Relaxed structures from a DFT study of interstitial Au in ZnSe (F-43m)

They can include metastable forms and reference structures, such as a clean host or a free molecule. Learned potentials proposed many of the starting structures, and made any amorphous part.

A periodic cell (AuSe64Zn64, charge +1), relaxed in r2SCAN:
129
Lattice="-11.333 0 11.333 0 11.333 11.333 -11.333 11.333 0" pbc="T T T"
Zn -0.026 0.029 0.025
Zn -2.824 2.826 0.016
Zn -5.582 5.533 0.089
Zn -8.508 8.611 0.106
Zn -0.017 2.824 2.822
Zn -8.501 5.67 2.848
Zn -11.344 8.501 2.841
Zn -5.668 8.501 2.839
Zn -5.653 2.824 2.853
Zn -8.52 11.351 2.854
Se -7.079 7.079 4.249
Se -4.247 4.253 4.25
Se -9.918 9.907 4.25
Se -12.754 12.743 4.251
Zn -0.088 5.531 5.585
Zn -8.527 14.059 5.602
Zn -5.658 0.028 5.66
Zn -8.499 2.845 5.67
Zn -2.85 2.821 5.655
Zn -11.335 5.669 5.67
Zn -5.666 5.663 5.668
Zn -14.167 8.504 5.664
Zn -8.504 8.489 5.665
Zn -2.836 8.499 5.671
Zn -11.352 11.307 5.652
Zn -5.662 11.298 5.664
Se -7.083 4.253 7.085
Se -9.918 7.077 7.085
Se -4.246 7.078 7.083
Se -12.754 9.909 7.087
Se -7.079 9.895 7.082
Se -9.92 12.707 7.082
Se -15.585 12.756 7.088
Se -12.768 15.544 7.104
Zn -8.507 0.041 8.509
Zn -11.338 2.846 8.507
Zn -5.668 2.844 8.501
Zn -14.16 5.676 8.501
Zn -8.5 5.667 8.502
Zn -2.845 5.668 8.503
Zn -11.336 8.491 8.498
Zn -5.664 8.488 8.506
Zn -16.903 8.619 8.5
Zn -0.105 8.606 8.51
Zn -8.499 11.292 8.502
Zn -2.852 11.348 8.524
Zn -14.15 11.354 8.485
Zn -11.397 14.059 8.477
Zn -5.599 14.056 8.531
Zn -8.488 16.145 8.508
Se -9.919 4.254 9.921
Se -12.754 7.082 9.922
Se -7.083 7.077 9.921
Se -9.919 9.897 9.923
Se -4.249 9.904 9.923
Se -15.531 9.991 9.948
Se -12.769 12.721 9.947
Se -7.079 12.706 9.926
Se -18.415 12.767 9.925
Se -15.583 15.585 9.921
Se -12.753 18.426 9.906
Se -10.034 15.396 10.045
Zn -8.505 2.845 11.338
Zn -11.335 5.667 11.336
Zn -5.669 5.668 11.337
Zn -14.163 8.504 11.334
Zn -8.496 8.49 11.34
Zn -11.337 11.3 11.341
Zn -16.99 11.382 11.349
Zn -14.166 14.187 11.34
Zn -14.173 19.831 11.348
Zn -5.651 11.304 11.357
Zn -8.47 14.055 11.409
Zn -11.349 17.062 11.354
Se -12.743 15.604 12.748
Se -12.753 4.254 12.754
Se -15.574 7.081 12.76
Se -9.919 7.08 12.758
Se -12.758 9.907 12.764
Se -7.084 9.905 12.76
Se -18.39 9.988 12.806
Se -9.943 12.717 12.778
Se -4.25 12.745 12.756
Se -21.252 12.756 12.754
Se -15.569 12.779 12.768
Se -7.099 15.548 12.773
Se -18.418 15.587 12.757
Se -15.587 18.412 12.757
Se -9.902 18.429 12.755
Se -12.755 21.246 12.756
Zn -14.166 5.674 14.168
Zn -8.501 5.67 14.162
Zn -11.329 8.502 14.167
Zn -14.166 11.342 14.169
Zn -8.48 11.35 14.158
Zn -2.84 11.33 14.172
Zn -16.996 14.189 14.171
Zn -11.338 14.185 14.169
Zn -14.167 17.007 14.171
Zn -16.996 19.833 14.173
Se -9.944 9.987 15.539
Se -12.756 7.08 15.578
Se -15.572 9.905 15.576
Se -18.389 12.72 15.566
Se -12.764 12.778 15.574
Se -7.084 12.758 15.589
Se -21.234 15.547 15.57
Se -15.592 15.607 15.596
Se -9.918 15.587 15.585
Se -18.437 18.43 15.591
Se -12.753 18.415 15.589
Se -15.589 21.249 15.591
Zn -8.496 8.61 16.908
Zn -11.346 11.38 16.995
Zn -14.169 14.187 16.999
Zn -16.982 17.072 16.989
Se -21.53 18.633 18.142
Se -18.289 15.398 18.296
Se -12.803 9.985 18.395
Se -15.562 12.718 18.393
Se -9.923 12.769 18.418
Se -12.755 15.589 18.42
Se -15.588 18.436 18.44
Se -18.416 21.285 18.419
Au -19.836 18.569 19.841
Se -15.568 15.55 21.235
Se -12.754 12.757 21.254
Se -21.261 21.283 21.263
Se -18.137 18.637 21.533

A periodic cell (AuSe64Zn64, charge -1), relaxed in r2SCAN:
129
Lattice="-11.333 0 11.333 0 11.333 11.333 -11.333 11.333 0" pbc="T T T"
Zn -2.844 2.839 0.009
Zn -5.587 5.61 0.04
Zn -0.079 0.142 0.086
Zn -8.594 8.585 0.149
Zn -2.835 5.663 2.836
Zn -11.339 14.17 2.847
Zn -2.86 0.013 2.859
Zn -8.489 5.661 2.885
Zn -11.373 8.543 2.913
Se -4.253 4.245 4.251
Se -7.058 7.096 4.26
Se -9.901 9.951 4.263
Se -12.76 12.757 4.26
Zn -0.041 5.604 5.58
Zn -11.328 5.676 5.649
Zn -2.848 2.834 5.681
Zn -5.663 5.674 5.664
Zn -8.492 8.512 5.658
Zn -11.329 11.346 5.662
Se -7.075 4.249 7.079
Se -9.907 7.087 7.075
Se -4.257 7.094 7.061
Se -12.745 9.923 7.075
Se -7.064 9.925 7.069
Se -15.594 12.741 7.086
Se -9.897 12.738 7.053
Se -12.761 15.574 7.088
Zn -8.42 16.791 8.379
Zn -8.503 0.06 8.51
Zn -11.334 2.84 8.498
Zn -8.492 5.671 8.495
Zn -2.888 5.655 8.49
Zn -16.943 8.497 8.482
Zn -11.329 8.506 8.491
Zn -5.654 8.51 8.496
Zn -14.159 11.343 8.5
Zn -8.486 11.34 8.487
Zn -11.342 14.116 8.477
Zn -16.991 14.172 8.507
Zn -0.127 8.55 8.615
Au -9.515 18.699 9.549
Se -9.911 4.252 9.916
Se -12.743 7.08 9.91
Se -7.071 7.086 9.912
Se -15.557 9.927 9.91
Se -9.903 9.918 9.906
Se -4.26 9.95 9.906
Se -12.754 12.741 9.915
Se -7.053 12.738 9.899
Se -18.395 12.775 9.925
Se -9.879 15.416 9.871
Se -15.586 15.563 9.925
Se -12.968 18.436 9.942
Zn -11.065 17.294 11.063
Zn -11.334 5.665 11.335
Zn -14.162 8.502 11.329
Zn -8.489 8.505 11.331
Zn -11.322 11.344 11.322
Zn -5.662 11.346 11.331
Zn -16.962 11.362 11.315
Zn -8.482 14.12 11.336
Zn -19.828 14.172 11.338
Zn -16.979 17.007 11.331
Zn -2.913 8.54 11.378
Zn -14.089 14.23 11.357
Se -12.624 15.684 12.632
Se -9.907 7.079 12.746
Se -18.372 9.94 12.749
Se -12.736 9.917 12.739
Se -7.073 9.922 12.748
Se -15.536 12.77 12.729
Se -18.397 15.582 12.744
Se -12.752 4.244 12.756
Se -15.554 7.082 12.766
Se -9.914 12.741 12.754
Se -21.236 12.79 12.796
Se -4.259 12.759 12.761
Se -7.091 15.577 12.758
Se -15.592 18.411 12.777
Se -12.778 21.274 12.78
Se -9.934 18.448 12.963
Zn -16.961 14.171 14.144
Zn -11.352 14.227 14.097
Zn -14.08 16.975 14.085
Zn -16.976 8.5 14.165
Zn -11.328 8.501 14.163
Zn -19.814 11.339 14.157
Zn -14.144 11.349 14.152
Zn -8.501 11.342 14.159
Zn -5.685 14.169 14.177
Zn -19.82 16.995 14.163
Zn -16.988 19.835 14.166
Se -12.72 12.767 15.548
Se -15.521 15.582 15.529
Se -12.765 7.082 15.557
Se -15.554 9.919 15.569
Se -9.909 9.925 15.56
Se -18.375 12.737 15.554
Se -7.088 12.743 15.594
Se -21.23 15.547 15.55
Se -9.921 15.568 15.589
Se -18.382 18.407 15.551
Se -12.771 18.413 15.594
Se -15.602 21.258 15.603
Zn -8.483 8.49 16.943
Zn -16.93 17.012 16.934
Zn -14.151 8.501 16.995
Zn -16.97 11.333 16.983
Zn -11.31 11.354 16.975
Zn -19.816 14.132 16.95
Zn -14.137 14.17 16.967
Zn -8.505 14.174 16.994
Zn -14.164 19.837 16.989
Zn -17.037 22.649 17.034
Se -21.231 18.33 18.161
Se -18.306 15.504 18.314
Se -12.726 9.926 18.396
Se -15.541 12.736 18.387
Se -9.919 12.774 18.401
Se -12.739 15.585 18.403
Se -15.548 18.41 18.385
Se -18.445 21.229 18.444
Zn -14.144 11.332 19.822
Zn -16.945 14.131 19.823
Zn -14.161 16.997 19.822
Se -12.788 12.79 21.242
Se -15.549 15.552 21.236
Se -18.162 18.341 21.231
Se -21.311 21.552 21.329

A periodic cell (AuSe64Zn64, net moment 1 μB), relaxed in r2SCAN:
129
Lattice="-11.333 0 11.333 0 11.333 11.333 -11.333 11.333 0" pbc="T T T"
Zn -2.85 2.83 0.021
Zn -0.09 0.089 0.089
Zn -5.607 5.587 0.08
Zn -8.483 8.588 0.172
Zn -0.024 2.829 2.846
Zn -2.847 5.655 2.842
Zn -8.509 11.35 2.849
Zn -8.494 5.655 2.882
Zn -11.365 8.518 2.888
Zn -5.65 8.49 2.852
Se -4.264 4.241 4.261
Se -7.077 7.088 4.263
Se -9.916 9.927 4.262
Se -12.771 12.745 4.264
Zn -0.084 5.585 5.599
Zn -8.511 14.137 5.635
Zn -8.507 2.84 5.668
Zn -2.866 2.817 5.68
Zn -11.335 5.67 5.668
Zn -5.674 5.667 5.673
Zn -8.505 8.502 5.673
Zn -2.848 8.491 5.654
Zn -11.343 11.333 5.669
Se -7.087 4.249 7.087
Se -9.92 7.082 7.087
Se -4.263 7.088 7.077
Se -12.754 9.914 7.085
Se -7.082 9.917 7.082
Se -15.606 12.732 7.095
Se -9.914 12.736 7.073
Se -12.781 15.557 7.098
Zn -8.427 16.797 8.401
Zn -8.501 0.047 8.501
Zn -11.343 2.838 8.507
Zn -5.669 2.839 8.507
Zn -8.506 5.666 8.505
Zn -2.883 5.653 8.493
Zn -16.961 8.502 8.495
Zn -11.34 8.499 8.503
Zn -5.673 8.501 8.504
Zn -0.162 8.575 8.492
Zn -14.167 11.335 8.504
Zn -8.502 11.329 8.5
Zn -2.847 11.348 8.508
Zn -11.355 14.119 8.488
Zn -5.637 14.138 8.511
Au -9.523 18.751 9.538
Se -9.925 4.248 9.924
Se -12.757 7.078 9.921
Se -7.087 7.082 9.919
Se -15.569 9.922 9.919
Se -9.918 9.912 9.917
Se -4.262 9.927 9.915
Se -12.76 12.737 9.922
Se -7.074 12.736 9.913
Se -18.411 12.768 9.924
Se -9.899 15.465 9.894
Se -15.593 15.573 9.925
Se -12.876 18.431 9.917
Zn -11.19 17.145 11.191
Zn -8.508 2.838 11.341
Zn -11.344 5.663 11.341
Zn -5.668 5.669 11.334
Zn -14.169 8.497 11.338
Zn -8.505 8.498 11.338
Zn -11.334 11.332 11.332
Zn -5.672 11.333 11.34
Zn -16.962 11.373 11.314
Zn -8.492 14.12 11.348
Zn -14.118 14.214 11.341
Zn -2.889 8.517 11.364
Se -12.75 9.913 12.748
Se -15.551 12.776 12.739
Se -12.668 15.659 12.669
Se -12.763 4.243 12.761
Se -15.57 7.077 12.771
Se -9.923 7.077 12.755
Se -7.086 9.914 12.753
Se -18.358 9.971 12.786
Se -9.923 12.738 12.758
Se -4.267 12.745 12.769
Se -21.256 12.772 12.782
Se -18.417 15.582 12.75
Se -7.102 15.557 12.778
Se -15.596 18.409 12.765
Se -12.784 21.248 12.784
Se -9.914 18.436 12.876
Zn -11.341 14.213 14.119
Zn -14.115 16.993 14.115
Zn -8.506 5.662 14.166
Zn -11.34 8.497 14.166
Zn -5.669 8.497 14.167
Zn -14.156 11.348 14.156
Zn -8.506 11.335 14.165
Zn -2.869 11.331 14.198
Zn -16.981 14.177 14.152
Zn -5.684 14.151 14.194
Se -15.547 15.588 15.548
Se -12.775 7.077 15.566
Se -15.573 9.928 15.577
Se -9.92 9.921 15.568
Se -18.394 12.749 15.57
Se -7.098 12.733 15.604
Se -12.737 12.774 15.554
Se -21.256 15.558 15.566
Se -9.925 15.574 15.594
Se -18.409 18.41 15.565
Se -12.764 18.41 15.596
Se -15.609 21.241 15.607
Zn -8.497 8.499 16.959
Zn -16.997 11.331 16.997
Zn -11.315 11.37 16.966
Zn -14.153 14.176 16.981
Zn -16.952 17.02 16.951
Zn -14.168 19.831 17
Zn -17.035 22.643 17.032
Se -21.286 18.355 18.222
Se -18.335 15.517 18.335
Se -12.777 9.964 18.367
Se -15.57 12.749 18.396
Se -9.924 12.768 18.412
Se -12.751 15.583 18.417
Se -15.567 18.411 18.407
Se -18.45 21.221 18.448
Zn -14.169 16.996 19.837
Se -12.782 12.772 21.256
Se -15.569 15.56 21.256
Se -18.224 18.36 21.284
Se -21.304 21.455 21.311

A periodic cell (AuSe64Zn64, charge +1), relaxed in r2SCAN:
129
Lattice="-11.333 0 11.333 0 11.333 11.333 -11.333 11.333 0" pbc="T T T"
Zn -0.018 0.013 0.018
Zn -5.577 5.516 0.093
Zn -8.505 8.6 0.115
Zn -0.016 2.8 2.817
Zn -2.834 5.647 2.834
Zn -8.495 5.661 2.848
Zn -5.665 8.493 2.839
Zn -5.652 2.799 2.851
Zn -8.514 11.343 2.851
Se -4.247 4.233 4.249
Se -7.076 7.071 4.248
Se -9.913 9.9 4.248
Se -12.753 12.722 4.247
Zn -0.096 5.513 5.574
Zn -8.525 14.06 5.603
Zn -5.651 0.009 5.652
Zn -8.496 2.838 5.667
Zn -11.331 5.663 5.669
Zn -5.664 5.655 5.665
Zn -14.159 8.493 5.664
Zn -8.5 8.484 5.665
Zn -2.837 8.493 5.667
Zn -11.345 11.296 5.654
Zn -5.661 11.303 5.663
Zn -14.183 14.131 5.653
Se -7.082 4.246 7.083
Se -9.916 7.072 7.084
Se -4.246 7.07 7.078
Se -12.752 9.9 7.087
Se -7.077 9.893 7.079
Se -15.586 12.739 7.087
Se -9.919 12.705 7.079
Se -12.77 15.534 7.098
Zn -8.499 0.039 8.5
Zn -11.333 2.838 8.504
Zn -5.666 2.838 8.496
Zn -14.153 5.661 8.505
Zn -8.499 5.663 8.5
Zn -2.847 5.66 8.496
Zn -11.335 8.484 8.5
Zn -5.664 8.484 8.501
Zn -16.888 8.598 8.496
Zn -0.111 8.599 8.506
Zn -14.15 11.341 8.486
Zn -8.5 11.287 8.5
Zn -2.851 11.345 8.514
Zn -11.394 14.057 8.477
Zn -5.612 14.067 8.526
Zn -8.527 16.22 8.469
Se -9.917 4.247 9.918
Se -12.753 7.071 9.923
Se -7.082 7.072 9.917
Se -9.921 9.893 9.922
Se -4.246 9.901 9.914
Se -15.53 9.976 9.949
Se -12.768 12.716 9.94
Se -7.079 12.706 9.92
Se -18.414 12.758 9.919
Se -15.581 15.579 9.915
Se -12.752 18.417 9.9
Se -10.032 15.407 10.029
Zn -8.503 2.838 11.333
Zn -11.335 5.655 11.335
Zn -5.668 5.663 11.331
Zn -14.162 8.493 11.335
Zn -8.499 8.484 11.335
Zn -11.337 11.302 11.339
Zn -5.654 11.297 11.345
Zn -16.989 11.372 11.343
Zn -2.818 14.133 11.348
Zn -14.165 14.178 11.335
Zn -14.174 19.827 11.337
Zn -8.472 14.064 11.39
Zn -11.357 17.056 11.356
Se -21.247 12.741 12.748
Se -12.744 15.596 12.746
Se -15.584 18.407 12.748
Se -12.745 21.229 12.747
Se -12.752 4.234 12.752
Se -15.573 7.065 12.76
Se -9.922 7.071 12.753
Se -12.758 9.9 12.761
Se -7.086 9.902 12.752
Se -18.385 9.978 12.803
Se -9.936 12.72 12.767
Se -4.246 12.722 12.754
Se -15.57 12.772 12.762
Se -7.096 15.536 12.772
Se -18.418 15.579 12.751
Se -9.899 18.416 12.754
Zn -8.504 5.661 14.152
Zn -11.333 8.493 14.163
Zn -5.662 8.494 14.158
Zn -14.166 11.337 14.167
Zn -8.485 11.343 14.15
Zn -16.998 14.179 14.167
Zn -11.334 14.178 14.165
Zn -14.165 17.005 14.166
Zn -11.336 19.826 14.174
Zn -14.166 22.635 14.167
Se -9.946 9.976 15.534
Se -12.759 7.066 15.575
Se -15.573 9.9 15.576
Se -18.393 12.718 15.564
Se -7.085 12.74 15.587
Se -12.761 12.772 15.572
Se -21.237 15.537 15.563
Se -15.585 15.596 15.586
Se -9.914 15.579 15.583
Se -18.433 18.418 15.578
Se -12.747 18.407 15.586
Se -15.586 21.229 15.588
Zn -8.493 8.596 16.892
Zn -11.342 11.373 16.99
Zn -14.167 14.179 16.999
Zn -16.973 17.058 16.971
Se -21.535 18.625 18.132
Se -18.303 15.41 18.296
Se -12.8 9.978 18.387
Se -15.567 12.722 18.396
Se -9.917 12.758 18.416
Se -12.75 15.579 18.419
Se -15.58 18.416 18.433
Se -18.413 21.264 18.416
Au -19.844 18.632 19.856
Se -12.747 12.741 21.248
Se -15.564 15.538 21.238
Se -21.251 21.268 21.254
Se -18.124 18.637 21.545

A periodic cell (AuSe64Zn64, charge -1), relaxed in r2SCAN:
129
Lattice="-11.333 0 11.333 0 11.333 11.333 -11.333 11.333 0" pbc="T T T"
Zn -8.492 8.492 0.003
Zn -11.328 11.331 0.003
Zn -2.826 5.622 2.838
Zn -14.131 11.336 2.868
Zn -11.346 14.101 2.881
Se -9.846 9.915 4.055
Se -4.221 4.186 4.247
Se -7.004 6.979 4.177
Se -12.669 12.642 4.33
Zn -8.34 8.471 5.484
Zn -8.5 2.837 5.664
Zn -5.621 5.604 5.674
Zn -2.836 8.491 5.659
Zn -17 11.333 5.673
Zn -14.116 14.1 5.654
Zn -11.337 16.987 5.666
Zn -11.16 11.212 5.853
Se -9.898 6.828 7.044
Se -6.871 9.932 6.997
Se -7.06 4.217 7.082
Se -4.237 7.059 7.07
Se -12.982 9.941 7.148
Se -15.61 12.774 7.085
Se -9.92 12.988 7.089
Se -12.787 15.6 7.075
Au -9.834 9.502 7.185
Zn -8.627 11.319 8.403
Zn -11.336 2.837 8.501
Zn -8.474 5.616 8.516
Zn -2.844 5.671 8.499
Zn -17.002 8.495 8.511
Zn -5.631 8.507 8.475
Zn -0.004 8.497 8.501
Zn -19.831 11.336 8.504
Zn -2.84 11.333 8.494
Zn -5.701 14.124 8.503
Zn -16.999 14.173 8.51
Zn -11.37 14.249 8.527
Zn -8.502 16.993 8.502
Zn -14.268 11.384 8.558
Zn -11.554 8.581 8.698
Se -9.915 4.225 9.933
Se -7.107 7.121 9.9
Se -4.241 9.917 9.92
Se -18.411 12.746 9.926
Se -7.13 12.681 9.873
Se -12.777 12.782 9.938
Se -15.604 15.608 9.925
Se -9.911 15.599 9.944
Se -12.755 18.414 9.921
Se -12.806 6.997 9.979
Se -15.609 9.899 9.96
Se -10.006 9.957 10.173
Zn -8.496 2.839 11.336
Zn -5.693 5.718 11.315
Zn -2.836 8.513 11.331
Zn -16.995 11.335 11.348
Zn -5.686 11.328 11.316
Zn -8.499 14.125 11.3
Zn -2.84 14.134 11.34
Zn -14.184 14.206 11.343
Zn -11.334 17.005 11.341
Zn -5.669 16.96 11.328
Zn -11.323 5.613 11.373
Zn -14.191 8.479 11.361
Zn -8.527 8.503 11.38
Zn -11.411 11.399 11.452
Se -15.577 7.025 12.748
Se -18.38 9.896 12.731
Se -21.246 12.765 12.73
Se -7.078 15.53 12.729
Se -18.414 15.605 12.736
Se -15.593 18.434 12.746
Se -9.905 18.392 12.736
Se -12.757 21.251 12.736
Se -12.748 4.19 12.772
Se -9.935 7.06 12.77
Se -12.799 9.901 12.785
Se -7.083 9.92 12.764
Se -4.243 12.708 12.754
Se -15.589 12.769 12.754
Se -9.922 12.783 12.782
Se -12.763 15.608 12.763
Zn -16.966 8.477 14.136
Zn -19.785 11.366 14.087
Zn -8.507 16.947 14.126
Zn -11.322 19.835 14.123
Zn -8.505 5.67 14.161
Zn -11.347 8.495 14.168
Zn -5.674 8.515 14.167
Zn -14.184 11.34 14.164
Zn -8.511 11.335 14.164
Zn -5.658 14.133 14.159
Zn -17 14.202 14.161
Zn -11.35 14.181 14.167
Zn -14.165 17.047 14.175
Se -15.559 9.897 15.545
Se -12.757 7.063 15.579
Se -9.926 9.911 15.583
Se -7.088 12.738 15.585
Se -18.404 12.777 15.567
Se -12.762 12.752 15.579
Se -21.262 15.598 15.551
Se -15.575 15.605 15.578
Se -9.916 15.554 15.558
Se -18.416 18.414 15.581
Se -12.747 18.445 15.59
Se -15.601 21.254 15.575
Zn -16.909 11.377 16.939
Zn -8.503 8.498 16.998
Zn -11.341 11.338 16.997
Zn -19.813 14.246 16.972
Zn -14.172 14.178 16.994
Zn -11.369 16.943 16.959
Zn -16.999 17.004 17.003
Zn -14.221 19.831 17.009
Se -12.753 9.91 18.411
Se -9.918 12.748 18.417
Se -15.562 12.772 18.413
Se -18.394 15.597 18.426
Se -12.77 15.559 18.417
Se -21.253 18.409 18.416
Se -15.604 18.393 18.431
Se -18.417 21.241 18.423
Zn -14.203 16.954 19.824
Se -12.747 12.737 21.246
Se -15.599 15.532 21.251
Se -18.411 18.397 21.258
Se -21.244 21.24 21.251

A periodic cell (AuSe27Zn27, net moment 1 μB), relaxed in r2SCAN:
55
Lattice="-8.4998 0 8.4998 0 8.4998 8.4998 -8.4998 8.4998 0" pbc="T T T"
Au -1.579 1.211 1.151
Zn -0.074 2.734 2.713
Zn -5.699 2.87 2.861
Zn -8.438 5.612 2.856
Se -4.228 4.247 4.242
Se -7.05 7.069 4.242
Se -9.925 9.888 4.351
Zn -8.43 2.863 5.602
Zn -5.632 5.672 5.659
Zn -8.479 8.471 5.67
Zn -11.338 11.336 5.683
Se -7.073 9.902 7.047
Se -7.048 4.244 7.066
Se -9.914 7.055 7.051
Se -4.219 7.08 7.074
Se -12.741 9.882 7.053
Se -9.893 12.731 7.053
Zn -8.464 5.696 8.455
Zn -11.32 8.487 8.469
Zn -5.681 8.485 8.457
Zn -14.114 11.33 8.458
Zn -8.487 11.321 8.468
Zn -11.321 14.129 8.462
Se -9.92 4.37 9.873
Se -12.737 7.053 9.871
Se -7.068 7.072 9.889
Se -15.438 9.864 9.865
Se -9.902 9.896 9.883
Se -4.404 9.932 9.911
Se -12.728 12.727 9.89
Se -7.068 12.73 9.886
Se -9.869 15.41 9.916
Zn -5.696 5.611 11.276
Zn -11.337 5.697 11.325
Zn -14.112 8.464 11.319
Zn -8.489 8.494 11.299
Zn -11.315 11.321 11.301
Zn -11.398 16.965 11.416
Se -15.631 12.663 12.643
Se -9.895 7.065 12.717
Se -12.729 9.896 12.716
Se -7.066 9.889 12.723
Se -9.9 12.724 12.726
Se -12.785 15.51 12.721
Zn -8.502 5.6 14.077
Zn -11.329 8.473 14.109
Zn -5.648 8.495 14.125
Zn -14.201 11.299 14.077
Zn -11.303 14.157 14.12
Se -9.871 9.909 15.389
Se -12.788 12.743 15.48
Se -15.534 15.487 15.482
Zn -11.394 11.465 16.92
Zn -16.843 16.882 16.899
Zn -14.149 14.136 16.98

A periodic cell (AuSe27Zn27, charge +1), relaxed in HSE06 with forces of up to 0.12 eV/Å left:
55
Lattice="-8.4998 0 8.4998 0 8.4998 8.4998 -8.4998 8.4998 0" pbc="T T T"
Zn -0.028 0.024 0.03
Zn -2.766 2.703 0.098
Zn -0.099 2.704 2.766
Zn -5.659 2.87 2.84
Zn -8.5 5.677 2.837
Zn -5.689 8.481 2.812
Se -4.238 4.274 4.242
Se -7.075 7.084 4.247
Se -9.942 9.892 4.274
Zn -8.516 8.465 5.646
Zn -5.664 10.753 5.597
Zn -5.652 0.069 5.652
Zn -8.488 2.865 5.671
Zn -2.838 2.871 5.661
Zn -5.662 5.674 5.662
Zn -11.253 5.753 5.669
Zn -2.815 8.486 5.693
Se -7.083 4.272 7.085
Se -9.891 7.136 7.117
Se -4.245 7.083 7.078
Se -7.144 9.83 7.145
Se -12.743 9.956 7.081
Se -9.912 12.785 7.065
Zn -5.671 2.865 8.486
Zn -8.496 5.683 8.496
Zn -2.833 5.68 8.499
Zn -5.64 8.47 8.514
Zn -11.313 8.579 8.497
Zn -8.49 11.422 8.489
Zn -14.167 5.795 8.619
Se -9.915 4.259 9.918
Se -7.112 7.136 9.891
Se -12.698 7.165 9.948
Se -15.569 9.914 9.905
Se -4.268 9.891 9.948
Se -9.896 9.995 9.899
Se -12.767 12.778 9.909
Se -7.064 12.782 9.918
Se -9.917 15.578 9.921
Zn -11.329 5.69 11.333
Zn -5.664 5.756 11.255
Zn -8.495 8.578 11.313
Zn -11.298 11.433 11.293
Zn -11.335 16.986 11.339
Se -15.855 12.942 12.489
Se -12.64 9.839 12.639
Se -9.944 7.166 12.704
Se -7.08 9.957 12.745
Se -9.911 12.774 12.767
Se -12.755 15.592 12.761
Zn -8.611 5.796 14.167
Au -14.39 13.144 14.407
Se -9.901 9.914 15.573
Se -15.579 15.643 15.584
Se -12.477 12.95 15.874

A periodic cell (AuSe27Zn27, net moment 1 μB), relaxed in HSE06 with forces of up to 0.15 eV/Å left:
55
Lattice="-8.4998 0 8.4998 0 8.4998 8.4998 -8.4998 8.4998 0" pbc="T T T"
Zn -0.06 0.059 0.062
Zn -2.805 2.785 0.052
Zn -0.054 2.783 2.8
Zn -5.65 2.849 2.852
Zn -8.509 5.698 2.862
Se -4.234 4.273 4.238
Se -7.061 7.099 4.236
Se -9.935 9.899 4.259
Zn -0.145 5.771 5.637
Zn -8.495 8.488 5.65
Zn -5.66 0.051 5.66
Zn -2.853 2.845 5.652
Zn -8.489 2.853 5.66
Zn -11.302 5.682 5.656
Zn -5.656 5.687 5.656
Au -6.67 13.088 6.687
Se -7.034 9.846 7.029
Se -7.07 4.261 7.072
Se -9.899 7.091 7.071
Se -4.233 7.098 7.063
Se -12.738 9.934 7.076
Se -10.009 12.788 7.064
Zn -8.33 11.511 8.334
Zn -5.662 2.851 8.489
Zn -8.488 5.681 8.486
Zn -2.862 5.695 8.509
Zn -5.651 8.492 8.49
Zn -11.251 8.585 8.469
Zn -14.128 5.789 8.656
Se -9.802 10.015 9.808
Se -9.903 4.248 9.903
Se -7.069 7.092 9.897
Se -12.648 7.161 9.927
Se -15.575 9.926 9.915
Se -4.26 9.9 9.934
Se -12.743 12.757 9.904
Se -9.941 15.589 9.942
Se -7.057 12.796 10.01
Zn -11.238 11.372 11.238
Zn -11.31 5.662 11.32
Zn -5.657 5.681 11.298
Zn -14.162 8.506 11.305
Zn -8.468 8.581 11.255
Zn -11.37 16.985 11.367
Se -12.623 9.869 12.628
Se -15.594 12.715 12.586
Se -9.914 7.157 12.663
Se -7.073 9.936 12.739
Se -9.902 12.759 12.743
Se -12.779 15.56 12.778
Zn -14.049 11.149 14.024
Zn -11.302 8.505 14.166
Se -9.911 9.928 15.58
Se -12.589 12.718 15.595
Se -15.609 15.758 15.618

A periodic cell (AuSe27Zn27, charge -1), relaxed in HSE06:
55
Lattice="-8.4998 0 8.4998 0 8.4998 8.4998 -8.4998 8.4998 0" pbc="T T T"
Zn -2.804 2.805 0.032
Zn -0.064 0.108 0.065
Zn -5.746 5.758 0.13
Zn -0.036 2.8 2.793
Zn -2.875 0.012 2.865
Zn -5.664 2.852 2.866
Zn -8.539 5.721 2.899
Se -4.233 4.278 4.234
Se -7.056 7.111 4.237
Se -9.934 9.917 4.261
Zn -11.291 5.689 5.644
Zn -5.67 0.067 5.671
Zn -8.493 2.849 5.655
Zn -2.873 2.845 5.661
Zn -5.656 5.689 5.654
Zn -8.505 8.482 5.652
Zn -0.108 5.718 5.774
Au -6.646 13.032 6.681
Se -7.028 9.794 7.013
Se -7.07 4.258 7.073
Se -9.906 7.093 7.078
Se -4.238 7.111 7.058
Se -12.734 9.923 7.089
Se -10.121 12.787 7.11
Zn -8.203 11.678 8.202
Zn -5.657 2.846 8.493
Zn -8.492 5.682 8.49
Zn -2.904 5.717 8.538
Zn -5.662 8.489 8.492
Zn -11.249 8.582 8.507
Se -9.762 10.027 9.773
Se -9.911 4.253 9.909
Se -12.678 7.103 9.883
Se -7.078 7.094 9.904
Se -15.56 9.924 9.929
Se -4.269 9.92 9.927
Se -12.741 12.744 9.917
Se -9.948 15.611 9.945
Se -7.097 12.808 10.111
Zn -11.214 11.335 11.215
Zn -11.304 5.682 11.327
Zn -5.652 5.681 11.286
Zn -14.138 8.481 11.284
Zn -8.506 8.573 11.26
Se -15.535 12.679 12.524
Se -12.601 9.838 12.614
Se -9.855 7.089 12.71
Se -7.085 9.926 12.736
Se -9.915 12.748 12.741
Se -12.777 15.58 12.771
Zn -14.046 11.123 14
Zn -11.275 8.474 14.146
Se -12.529 12.691 15.533
Se -9.925 9.928 15.565
Se -15.621 15.855 15.643
